| Compound | Symmetry | Case | expt. | Theory | Remark | Result |
|---|---|---|---|---|---|---|
| BiSbSTe2 | - | 2D sheet, +4.5% biaxial strain in its plane | - | PBEsol | doubtful | electron affinity χ 5.10 eV |
| rhombohedral Ga2AlN3 | R3 | - | Ga2AlN3 (alloy, P63mc): band gap 4.09 eV (film, photoluminescence peak) | HSE06@PBE | - | calculated lowest direct band-gap energy E_dir 3.925 eV |
| monoclinic PtFe3 | P2/m | - | PtFe3 (Pm-3m): volume 14.49 Å³/atom (diffraction) | PBE | - | volume 13.1 Å³/atom |
| BaVSe3 | P63/mmc | spins ferromagnetic | - | r2SCAN | - | magnetic moment 0.21 μB per atom |
| tetragonal GeZrO4 | P-4m2 | - | - | r2SCAN | - | calculated band gap 1.56 eV |
| monoclinic ScGa2AlO6 | Cm | at 10 GPa | - | PBE | - | longest Ga bond length in the first coordination shell 1.997 angstrom; relative change in volume ΔV/V0 -6.263 % |
| orthorhombic Mg2Zn3O5 | Imm2 | -0.5% biaxial strain in the (001) plane | Zn0.6Mg0.4O (alloy, wurtzite, P63mc): optical gap 4.35 eV (film, 298 K, direct-gap plot, excitonic edge, barrier layer, optical transmittance) | HSE06@PBE | - | calculated lowest direct band-gap energy E_dir 3.222 eV |
| hexagonal Fe2GeSi | P-6m2 | - | FeSi0.5Ge0.5 (alloy, cubic FeSi type, P213): saturation moment per atom 0.1 μB (polycrystal, 5 K, spontaneous moment, SQUID magnetometry) | WC | - | magnetic moment 0.59 μB per atom |
| trigonal Ti2Ta3Nb3C4 | P3m1 | -1% uniaxial strain along [0001] | - | PBEsol | - | density of states within about 0.4 eV of the Fermi energy 0.579 states/eV per atom; energy difference ΔE with respect to the unstrained lattice 1.519 meV/atom; uniaxial stress (tension positive) -3.854 GPa |
| TiO2 | P63/mmc | - | TiO2 (rutile, P42/mnm): formation enthalpy -218 kcal/mol | SevenNet-l3i5 (machine-learned potential) | - | E_f -3.02 eV/atom |
| orthorhombic TaNb3Bi4 | Pmm2 | - | - | PBE | - | E_f 0.37 eV/atom |
| monoclinic In3AlAs4 | Cm | - | - | PBEsol | - | ρ 5.215 g cm⁻³; mean distance to the closest neighbouring atom 2.545 angstrom; unit-cell parameter a 15.66 angstrom; unit-cell edge length b 4.222 angstrom; cell parameter along the c axis 7.299 angstrom; cell angle beta (conventional cell) 117.7 deg |
| cubic NiCu2 | Fm-3m | - | - | r2SCAN | - | volume 13.2 Å³/atom |
| AlCu | P4/mmm | +2.25% biaxial strain in the (001) plane | unstrained AlCu (C2/m): volume 14.03 Å³/atom (diffraction) | PBE+D3 | - | volume 13.1 Å³/atom |
| BaZrIn6 | P4/mmm | +1% uniaxial strain along [001] | - | PBEsol | - | volume 25.1 Å³/atom |
| cubic Tl2MgZnH6 | Fm-3m | - | - | PET-OMat-S (machine-learned potential) | without LO-TO splitting | highest-frequency Γ mode without LO–TO splitting 1192 cm⁻¹ |
| SbNbC2 | - | 2D sheet, +1.2% uniaxial strain in its plane, at right angles to a shortest lattice vector | - | HSE06@PBE | doubtful | VBM depth below vacuum 6.08 eV |
| orthorhombic GeTaCSn | Pmm2 | - | - | optB86b-vdW | doubtful: it includes the strain energy of another functional's geometry | E_f 0.55 eV/atom |
| Li3VO4 | Pmn21 | +1.5% biaxial strain in the (001) plane | unstrained Li3VO4 (Pmn21): optical gap 3.87 eV (single crystal, UV-visible transmission edge) | PBEsol | - | calculated band gap 3.97 eV |
| cubic In2AuSb | F-43m | - | - | MACE-MPA-0 (machine-learned potential) | without LO-TO splitting | highest-frequency Γ mode without LO–TO splitting 90 cm⁻¹ |
| Mg2SSe | P3m1 | at 2 GPa | - | PET-OMAD-S (machine-learned potential) | - | volume 23.4 Å³/atom |
| Cr4ZnSnC2 | P-6m2 | - | - | SevenNet-l3i5 (machine-learned potential) | without LO-TO splitting | highest-frequency Γ mode without LO–TO splitting 659 cm⁻¹ |
| epsilon-indium monoselenide | - | -1.5% biaxial strain in the (0001) plane | - | PBE+D3(BJ) | - | volume 28.5 Å³/atom |
| cubic indium suboxide (In2O) | Pn-3m | - | - | PET-OMat-S (machine-learned potential) | - | volume 22.8 Å³/atom |